Simulation summary

* La4Pd5Pt2 (space group P2/m): r²SCAN (remark: metallic, and in good metals electrons carry most of the heat) bulk over shear modulus 3.68, longitudinal sound speed 3.64 km/s, transverse sound speed 1.63 km/s, mean sound speed 1.84 km/s, Debye temperature 194 K, minimum lattice thermal conductivity 0.48 W/(m K)
* Y4AsSe3 (space group I4/mmm): r²SCAN (remark: metallic, and in good metals electrons carry most of the heat) bulk over shear modulus 1.83, longitudinal sound speed 4.98 km/s, transverse sound speed 2.80 km/s, mean sound speed 3.12 km/s, Debye temperature 322 K, minimum lattice thermal conductivity 0.71 W/(m K)
* Yb5Pd2 (space group C2/c): r²SCAN (remark: metallic, and in good metals electrons carry most of the heat) bulk over shear modulus 2.09, longitudinal sound speed 2.68 km/s, transverse sound speed 1.45 km/s, mean sound speed 1.62 km/s, Debye temperature 160 K, minimum lattice thermal conductivity 0.34 W/(m K)
* SrNbSbO6 (space group P-31c): r²SCAN bulk over shear modulus 2.24, longitudinal sound speed 5.58 km/s, transverse sound speed 2.96 km/s, mean sound speed 3.30 km/s, Debye temperature 403 K, minimum lattice thermal conductivity 1.1 W/(m K)
* Sc2MnZn (space group P4/mmm): r²SCAN (remark: metallic, and in good metals electrons carry most of the heat) bulk over shear modulus 1.84, longitudinal sound speed 5.16 km/s, transverse sound speed 2.90 km/s, mean sound speed 3.22 km/s, Debye temperature 360 K, minimum lattice thermal conductivity 0.86 W/(m K)
* Pd5In3 (space group Cmmm): r²SCAN (remark: metallic, and in good metals electrons carry most of the heat) bulk over shear modulus 3.81, longitudinal sound speed 4.20 km/s, transverse sound speed 1.85 km/s, mean sound speed 2.09 km/s, Debye temperature 243 K, minimum lattice thermal conductivity 0.67 W/(m K)
* Sc3MgIn4 (space group I4/mmm): r²SCAN (remark: metallic, and in good metals electrons carry most of the heat) bulk over shear modulus 1.55, longitudinal sound speed 4.65 km/s, transverse sound speed 2.74 km/s, mean sound speed 3.03 km/s, Debye temperature 322 K, minimum lattice thermal conductivity 0.71 W/(m K)
* CaAlSiO4F (space group C2/c): r²SCAN bulk over shear modulus 1.69, longitudinal sound speed 8.54 km/s, transverse sound speed 4.91 km/s, mean sound speed 5.45 km/s, Debye temperature 735 K, minimum lattice thermal conductivity 2.1 W/(m K)
* V2MoCo (space group P4/mmm): r²SCAN (remark: metallic, and in good metals electrons carry most of the heat) bulk over shear modulus 2.14, longitudinal sound speed 6.61 km/s, transverse sound speed 3.55 km/s, mean sound speed 3.96 km/s, Debye temperature 499 K, minimum lattice thermal conductivity 1.4 W/(m K)
* LaIr4Zn (space group P-6m2): r²SCAN (remark: metallic, and in good metals electrons carry most of the heat) bulk over shear modulus 2.43, longitudinal sound speed 4.63 km/s, transverse sound speed 2.38 km/s, mean sound speed 2.67 km/s, Debye temperature 306 K, minimum lattice thermal conductivity 0.77 W/(m K)
* VCo5Ga2 (space group I4/mmm): r²SCAN (remark: metallic, and in good metals electrons carry most of the heat) bulk over shear modulus 1.90, longitudinal sound speed 5.87 km/s, transverse sound speed 3.26 km/s, mean sound speed 3.63 km/s, Debye temperature 477 K, minimum lattice thermal conductivity 1.3 W/(m K)
* RhPdPt2 (space group P4/mmm): r²SCAN (remark: metallic, and in good metals electrons carry most of the heat) bulk over shear modulus 2.62, longitudinal sound speed 4.58 km/s, transverse sound speed 2.31 km/s, mean sound speed 2.59 km/s, Debye temperature 313 K, minimum lattice thermal conductivity 0.85 W/(m K)
* Mg2NiPd (space group P4/mmm): r²SCAN (remark: metallic, and in good metals electrons carry most of the heat) bulk over shear modulus 2.44, longitudinal sound speed 5.06 km/s, transverse sound speed 2.60 km/s, mean sound speed 2.92 km/s, Debye temperature 354 K, minimum lattice thermal conductivity 0.95 W/(m K)
* Ba5ZrN4F2 (space group Amm2): r²SCAN bulk over shear modulus 2.85, longitudinal sound speed 3.98 km/s, transverse sound speed 1.94 km/s, mean sound speed 2.18 km/s, Debye temperature 232 K, minimum lattice thermal conductivity 0.55 W/(m K)
* Fr2PbBr2Cl2 (space group I4/mmm): r2SCAN+rVV10 bulk over shear modulus 2.81, longitudinal sound speed 2.34 km/s, transverse sound speed 1.15 km/s, mean sound speed 1.29 km/s, Debye temperature 111 K, minimum lattice thermal conductivity 0.22 W/(m K)
* Nb2Ir2GaSb (space group I-42d): r²SCAN bulk over shear modulus 2.43, longitudinal sound speed 5.16 km/s, transverse sound speed 2.66 km/s, mean sound speed 2.98 km/s, Debye temperature 332 K, minimum lattice thermal conductivity 0.82 W/(m K)
* YAuIn3 (space group I4mm): r²SCAN (remark: metallic, and in good metals electrons carry most of the heat) bulk over shear modulus 2.51, longitudinal sound speed 3.55 km/s, transverse sound speed 1.81 km/s, mean sound speed 2.03 km/s, Debye temperature 209 K, minimum lattice thermal conductivity 0.48 W/(m K)
* W2Co3Si Laves phase: r²SCAN (remark: metallic, and in good metals electrons carry most of the heat) bulk over shear modulus 1.81, longitudinal sound speed 6.39 km/s, transverse sound speed 3.61 km/s, mean sound speed 4.01 km/s, Debye temperature 524 K, minimum lattice thermal conductivity 1.5 W/(m K)
* wurtzite ZnS (space group P63mc): r²SCAN bulk over shear modulus 2.22, longitudinal sound speed 5.51 km/s, transverse sound speed 2.92 km/s, mean sound speed 3.27 km/s, Debye temperature 361 K, minimum lattice thermal conductivity 0.87 W/(m K) [lab value: ZnS (F-43m): transverse speed of sound 2.776 km/s (295 K, Voigt-Reuss-Hill average of measured elastic constants); ZnS (sphalerite, F-43m): longitudinal speed of sound 5.38 km/s; ZnS (β (cubic), F-43m): Debye temperature 340 K (single crystal)]
* BaZn2SnBi (space group P4/nmm): r2SCAN+rVV10 (remark: metallic, and in good metals electrons carry most of the heat) bulk over shear modulus 1.92, longitudinal sound speed 3.41 km/s, transverse sound speed 1.89 km/s, mean sound speed 2.11 km/s, Debye temperature 210 K, minimum lattice thermal conductivity 0.45 W/(m K)
* Hf2TiPd4As4 (space group Pm): r²SCAN (remark: metallic, and in good metals electrons carry most of the heat) bulk over shear modulus 2.47, longitudinal sound speed 4.66 km/s, transverse sound speed 2.39 km/s, mean sound speed 2.68 km/s, Debye temperature 307 K, minimum lattice thermal conductivity 0.78 W/(m K)
* Ca3PtIn3Sn2 (space group P-62m): r²SCAN (remark: metallic, and in good metals electrons carry most of the heat) bulk over shear modulus 1.54, longitudinal sound speed 4.06 km/s, transverse sound speed 2.39 km/s, mean sound speed 2.65 km/s, Debye temperature 270 K, minimum lattice thermal conductivity 0.57 W/(m K)
* YScMg6 (space group P-6m2): r²SCAN (remark: metallic, and in good metals electrons carry most of the heat) bulk over shear modulus 2.07, longitudinal sound speed 5.45 km/s, transverse sound speed 2.96 km/s, mean sound speed 3.30 km/s, Debye temperature 341 K, minimum lattice thermal conductivity 0.76 W/(m K)
* Mn3GeC (space group Pm-3m): r²SCAN (remark: metallic, and in good metals electrons carry most of the heat) bulk over shear modulus 1.61, longitudinal sound speed 5.29 km/s, transverse sound speed 3.08 km/s, mean sound speed 3.42 km/s, Debye temperature 436 K, minimum lattice thermal conductivity 1.2 W/(m K)